Simulation summary

Q: What does LDA give for V2Al5 [#127] (+1% [100] uniaxial strain)?
A: The calculated band gap is 0.00 eV.

Task: estimate the HSE06@PBE result for ordered Sn0.25Ge0.75Br2 [#187] (biaxially strained by -4.5% in the (0001) plane).
Answer: calculated band gap 1.63 eV

Task: estimate the HSE06@PBE result for BiSbSeTe2 [Cm] (+4.5% biaxial strain in the (001) plane).
Answer: calculated band gap 0.63 eV

Q: What does HSE06@PBE give for LuAl3O6 [#148]?
A: The calculated band gap is 6.69 eV.

Task: estimate the GW (G0W0 from PBE) result for ordered AlSe0.75S0.25 [#156].
Answer: calculated band gap 2.00 eV

Q: What does PBEsol give for a 2D sheet of niobium diselenide (under an in-plane biaxial strain of +2%)?
A: The calculated band gap is 0.00 eV.

Task: estimate the GW (G0W0 from PBE) result for PbSrHf2O6 [#99].
Answer: calculated band gap 3.79 eV

Q: What does r2SCAN give for AlCu [#123] (biaxially strained by -2% in the (110) plane)?
A: The calculated band gap is 0.00 eV.
When unstrained AlCu (body-centered orthorhombic) is measured, the band gap is 0 eV (metallic, no gap).

Task: estimate the PBEsol result for NbTiAl10 [R-3].
Answer: calculated band gap 0.00 eV

Q: What does HSE06@PBE give for CdZnTe2 [P-4m2]?
A: The calculated band gap is 1.58 eV.

Task: estimate the r²SCAN+D3(BJ) result for SnCdO2 [#99].
Answer: calculated band gap 0.70 eV

Q: What does LDA give for wurtzite silicon carbide?
A: The calculated band gap is 2.19 eV.
Experimentally, it has a band gap of 3.2 eV (2H).

Q: What does r²SCAN+rVV10 give for a 2D sheet of ordered ReS1.5Se0.5 (at the lattice parameters of W2S3Se)?
A: The calculated band gap is 0.00 eV.

Task: estimate the optB88-vdW result for graphite (carbon) [#194] (biaxially strained by -1% in the (0001) plane).
Answer: calculated band gap 0.00 eV
When unstrained C (graphite, P63/mmc) is measured, the band gap is 0.0 eV (0 K).

Q: What does LAK give for Ru2Cu3 [R-3m] (-1.5% biaxial strain in the (0001) plane)?
A: The calculated band gap is 0.00 eV.

Q: What does AM05 give for Pb3Sn2S5 [#12]?
A: The calculated band gap is 0.00 eV.

Task: estimate the PBE result for Y3ScCu4 [Im-3m] (+1% biaxial strain in the (111) plane, other dimensions held).
Answer: calculated band gap 0.00 eV

Q: What does HSE06 give for Cs2ScAgCl6 [#139]?
A: The calculated band gap is 4.88 eV.

Task: estimate the PW91 result for ordered Sn0.5Ge0.5 [#186] (P = 6 GPa).
Answer: calculated band gap 0.00 eV

Q: What does PBE+D3(BJ) give for Ge2SiN4 [P21/m] (+0.75% biaxial strain in the (001) plane)?
A: The calculated band gap is 2.86 eV.

Q: What does HSE06 give for Ge2SbInTe5 [#156] (30% unlike-species pairs, P3m1 ordering)?
A: The calculated band gap is 0.00 eV.

Q: What does LDA give for boron nitride [#187] (P = 8 GPa)?
A: The calculated band gap is 4.00 eV.
Experiment gives BN (P-6m2) at ambient pressure an optical gap of 6.04 eV (deep-UV cryogenic micro-photoluminescence of the exciton).

Task: estimate the PBEsol result for TaWN2 [Cm] (-1.6% biaxial strain in the (001) plane).
Answer: calculated band gap 0.00 eV

Task: estimate the PBEsol result for CaCd2S3 [#65].
Answer: calculated band gap 0.00 eV